DFT results

(001)-oriented Hf2TiN3 surface (#139), slab thickness = 20.2 Å / DFT-PBE / mean distance to the nearest neighbour 2.179 Å / distance between the film's outermost nuclei 18.05 Å / shortest distance between two atoms 2.074 Å
WMoSe2Te2 (#6) / PBE0@PBE / computed smallest direct gap 2.185 eV
NbReS4, free-standing 2D crystal / DFT-PBEsol / electron affinity 4.41 eV
BaS2 (Cmcm), (001) surface, 9.0 Å film / PBE+D3(BJ) / computed band gap 0.42 eV; vs measured: BaS2 (C2/c): band gap = 2.72 eV (nanostructure, diffuse reflectance)
CaAgNiP2 (I-4m2) / DFT-PBEsol / volume 15.9 Å³/atom
ordered Ga0.375Al0.625P (#156) / HSE03 / computed widest gap near the Fermi level 2.216 eV / computed gap between filled and empty levels 2.216 eV
ordered AlP0.5Sb0.5 (#160), neutral Al-on-Sb antisite, 28-atom supercell, referenced to the pure elements / DFT-PBEsol / defect formation energy 2.08 eV
ordered Si0.5Ge2.5N4 (#166) / DFT-PBEsol / mean electron mass 0.41 m_e
ordered In0.8Al0.2As (#8), neutral missing In atom (site 2 of 4), 30-atom supercell, referenced to the pure elements / PW91 (remark: doubtful: it includes the strain energy of another functional's geometry) / defect formation energy 2.81 eV
(010)-oriented Ni3Al2Sb2 surface (#8), slab thickness = 5.9 Å / DFT-PBE / density of states within about 0.2 eV of the Fermi level 0.585 states/eV per atom
(100)-oriented ordered NiGe0.5Si0.5 surface (#31), slab thickness = 10.2 Å / revPBE (remark: doubtful: it includes the strain energy of another functional's geometry) / surface energy 1.45 J/m2
HfPtS4 (#12) / r2SCAN+D3(BJ) / bulk modulus 37 GPa